compound & symmetry & system & theory & remark & m_e* [mₑ] & expt. \\
\hline
Rb4GeS4 & P-43m & - & GGA-PBEsol & - & 0.41 & - \\
BaPbW2O8 & I-4 & - & LDA & - & 1.15 & - \\
ζ-Nb2O5 & - & - & mBJ & - & 1.36 & Nb2O5 (α): electron mass 4 m_e (oxygen-deficient, n-type, Seebeck effect) \\
BaSnZr2O6 & Pmm2 & - & GGA-PBE & - & 0.80 & - \\
GeSiC2 & P3m1 & - & r²SCAN & - & 0.36 & - \\
LiBaGaP2 & I-4m2 & -1% strain applied along the [001] axis & GGA-PBEsol & doubtful: the gap is so narrow that the bands may be inverted & 0.29 & - \\
macedonite (PbTiO3) & - & -1.6% biaxial strain parallel to (110) & LDA & doubtful & 0.68 & - \\
BaSrF2Br2 & R-3m & fixed BaSrF2Cl2 cell & GGA-PBEsol & - & 0.83 & - \\
rock salt AgCl & - & -1.5% strain applied along the [110] axis & LDA & - & 0.25 & unstrained AgCl (Fm-3m): electron mass 0.41 m_e (polaron) \\
WZ InP & - & - & GGA-PBEsol & - & 0.05 & InP (P63mc): electron mass 0.078 m_e (nanostructure, along c, magneto-photoluminescence up to 29 T) \\
NaBiO3 & R3c & - & GGA-PBE & - & 0.71 & - \\
GeHf5N8 & I-4 & - & r²SCAN & - & 1.17 & - \\
ScGaO3 & C2/m & -2% strain applied along the [100] axis & GGA-PBEsol & - & 0.43 & - \\
K3TeF & Pm-3m & +1.2% biaxial strain in the (001) plane & TASK & - & 0.44 & - \\
HfZrSiGeTe8 & - & sheet, +2% uniaxial strain along a shortest lattice vector, other dimensions held & optB88-vdW & - & 0.34 & - \\
Cd2SnGeO6 & R3 & - & LDA & - & 0.14 & - \\